Computed values

Formula	Space group	System	Functional	V/N [Å3/atom]	measured
tetragonal zirconium titanate	P4/mmm	-	MACE-MPA-0 (machine-learned potential)	10	-
hexagonal InGaO₃	-	uniaxial strain ∥ [0001]: +1%	SevenNet-0 (machine-learned potential)	12	unstrained InGaO3 (P63/mmc): volume 11.42 Å³/atom (diffraction)